Simulation summary

compound; space group; case; method; electron affinity (EA) [eV]; experimental value
orthorhombic ordered Sn0.25Si0.75; Fmm2, no. 42; (010) surface plane, 9.7 Å slab, dangling bonds saturated with H; DFT (PBE); 3.8; -
alpha-GeS; -; 2D sheet, 2L; optB86b-vdW; 3.7; GeS (Pnma): electron affinity 4.11 eV (photoemission ionisation energy minus band gap)
orthorhombic CaHgF4; Cmmm, no. 65; (100) surface plane, 10.9 Å thick film; DFT (PBEsol); 6.0; -
MgCdSe2; Pmn21; (100) surface, 8.5 Å film; HSE06@PBE; 3.7; -
SrCdF4; R-3m; (11-20) surface, 5.9 Å film; DFT-LDA; 3.1; -
oldhamite (CaS); -; (001) surface plane, 11.3 Å thick film; DFT (PBEsol); 2.6; -
rhombohedral Al2O3; R-3, no. 148; (11-20) surface plane, 7.2 Å thick film; PBE0@PBE; 2.9; Al2O3 (phase not stated): electron affinity 1.92 eV
chalcopyrite CuInSe2; I-42d, no. 122; (110) surface plane, 4.1 Å thick film; hybrid DFT (HSE06); 3.7; CuInSe2 (chalcopyrite, I-42d): electron affinity 4.7 eV
monoclinic BiSbSeTe2; C2/m, no. 12; 2D sheet, 3L; PBE0@PBE; 4.2; -
trigonal ordered Hg0.5Zn0.5Te; P3m1, no. 156; (11-20) surface plane, 8.9 Å thick film; DFT (PBEsol); 3.9; -
orthorhombic ZnCl2; -; (100) surface plane, 12.8 Å thick film; DFT (PBE); 3.8; -
tetragonal RbKBrI; P4/mmm, no. 123; (110) surface plane, 3.5 Å thick film; DFT (PBE); 1.7; -